Computed values

compound, space group, system, functional, remark, result, experiment
Ga3AlP2N2, Amm2, -, PBEsol, -, volume 15 Å³/atom, -
Cd2Zn3SSe4, Cm, -, HSE06, -, formation energy -0.8 eV/atom, -
Y2PdCdAl4, Amm2, -, OFR2, -, computed band gap 0.0 eV, -
B4PAs2Sb, Pmm2, -, PBEsol, doubtful, mean electronic relative permittivity 10.41; long-wavelength refractive index (mean over directions) 3.226, -
MgHgS2, R-3m, +0.5% biaxial strain in the (0001) plane, r²SCAN, -, "energy relative to the unstrained cell 0.286 meV/atom; mean in-plane stress, positive in tension 0.375 GPa", -
RbTlS5, Cm, -, HLE16, -, mean electron effective mass 1.48 m_e, -
Sr3W2O9, R-3m, -, r²SCAN, -, mean electronic relative permittivity 4.414; long-wavelength refractive index (mean over directions) 2.101; birefringence (extraordinary less ordinary index) -0.114, -
HfAu5Al, P4/mmm, -, HSE06, doubtful: it includes the strain energy of another functional's geometry, formation energy -0.3 eV/atom, -
TiMoVCrC2, P4mm, -, PBEsol, without LO-TO splitting, highest zone-center phonon frequency 728 cm-1, -
YAl2InO6, R-3, -, r²SCAN, -, computed smallest direct gap 4.650 eV, -
LaBi2O4Br, P4/mmm, -, PBEsol, without LO-TO splitting, highest zone-center phonon frequency 499 cm-1, -
VW2N3, R32, -, r²SCAN, -, formation energy -0.6 eV/atom, -
MgZrIrIn, F-43m, -, LDA, without LO-TO splitting, highest zone-center phonon frequency 301 cm-1, -
calcite-type GaBO3, -, +0.8% uniaxial strain along [0001], PET-MAD-S 1.6 (machine-learned potential), -, mean lattice thermal conductivity at 300 K 14.91 W/(m K); lattice thermal conductivity across the c axis at 300 K 14.42 W/(m K); lattice thermal conductivity along the c axis at 300 K 15.89 W/(m K); mean lattice thermal conductivity at 300 K with a single isotope of each element 15.19 W/(m K), -
orthorhombic Ga2Se3, -, -, MACE-MPA-0 (machine-learned potential), -, volume 26 Å³/atom, Ga2Se3 (Cc): volume 24.56 Å³/atom (diffraction)
Rb2NaIrF6, Fm-3m, -, HSE06, -, computed band gap 4.5 eV, -